Simulation summary

AlGa3N4 (space group Pmm2)
functional: MS-B86bl
remark: doubtful: the cell isn't fully relaxed
computed smallest direct gap: 2.243 eV
experimental value: AlGa3N4 (alloy, P63mc): band gap = 3.95 eV (film, 106 nm, 300 K, spectroscopic ellipsometry)

CdTe, +4.5% shear strain between [001] and [110]
functional: LDA
computed smallest direct gap: 0.517 eV
experimental value: unstrained CdTe (zinc blende, F-43m): band gap = 1.5 eV

cubic TaYCdSrO6 (space group F-43m, no. 216), on the lattice of SrMgYTaO6
functional: HSE06
computed band gap: 3.14 eV

trigonal Ga2NSb (space group P3m1, no. 156)
functional: PBEsol
volume: 18.6 Å³/atom

tetragonal InBa5 (space group P4/mmm, no. 123), -1% uniaxial strain along [100]
functional: LDA
computed band gap: 0.00 eV

triclinic C4Br4S3 (space group P-1, no. 2)
functional: rVV10
volume: 22.4 Å³/atom

cubic Ni7Ta (space group Fm-3m, no. 225), +1.5% uniaxial strain along [110]
functional: r2SCAN-L
density of states within about 0.2 eV of the Fermi level: 1.054 states/eV per atom

Sc4TiSe3 (space group Cmmm)
functional: PET-OMat-S (machine-learned potential)
remark: not the ground state
lowest optical phonon at the zone centre (negative if imaginary): 44.17 cm⁻¹